Simulation summary

[GGA-PBEsol] tetragonal CdF2 (No. 136): calculated smallest direct gap = 2.705 eV [experimental value: CdF2 (Fm-3m): smallest direct gap = 8.7 eV]
[PBE0] orthorhombic ordered Ba0.5Sr0.5HfO3 (No. 65): calculated smallest direct gap = 6.138 eV
[r²SCAN] tetragonal Co4Hf4Ge7 (No. 139), +1% biaxial strain parallel to (001), zero out-of-plane strain (remark: doubtful: the average over energy may be far from the value at the Fermi level itself, and can even change the other way): density of states within about 0.4 eV of the Fermi level = 0.525 states/eV per atom
[r2SCAN+D3(BJ)] Na4SSe (P4/mmm): lowest optical phonon at the zone centre (negative if imaginary) = 124.6 cm⁻¹
[GGA-PBE] TaSbO5 (Cmmm), at 5 GPa: lattice constant a = 7.500 Å, lattice constant b = 9.104 Å, lattice constant c = 7.488 Å, density = 4.971 g/cm³, mean distance to the nearest neighbour = 1.898 Å, shortest distance from Ta to its first shell of neighbours = 1.863 Å
[PBE+D3(BJ)] tetradymite-type Sb2SeTe2 (No. 166), (0001) in-plane biaxial strain of -0.75% (remark: without LO-TO splitting): top optical phonon = 183 cm⁻¹ [experimental value: unstrained Sb2SeTe2 (rhombohedral tetradymite-type, R-3m): highest zone-centre phonon = 168 cm⁻¹ (300 K, polarised micro-Raman)]
[rigid-ion Morse (force field)] orthorhombic SnGe2O6 (No. 21): volume = 19 Å³ per atom
[GGA-PBEsol] monoclinic Sc2SbFeO6 (No. 8): mean distance from the Sb site to its 5 nearest neighbours = 2.176 Å
[LDA] BaTiO3 (I4/m), +2% biaxial strain in the (001) plane, other dimensions held: calculated smallest direct gap = 2.444 eV [experimental value: unstrained BaTiO3 (tetragonal, P4mm): smallest direct gap = 3.13 eV (single crystal, 298 K, from k^2 extrapolation, optical absorption edge)]
[bond-order (force field)] tetragonal ordered CdSe0.5Te0.5 (No. 115), -2.4% biaxial strain parallel to (001), zero out-of-plane strain: energy relative to the unstrained cell = 10.61 meV/atom, mean in-plane stress, positive in tension = -2.481 GPa
[mBJ] moganite (SiO2) (No. 15), uniaxial [001] strain of +2%, laterally clamped (remark: doubtful): hole mass (harmonic mean over directions) = 4.149 m_e
[HSE03] monoclinic Ge3SeTe2 (No. 12), at 1 gigapascals: calculated band gap = 0.4 eV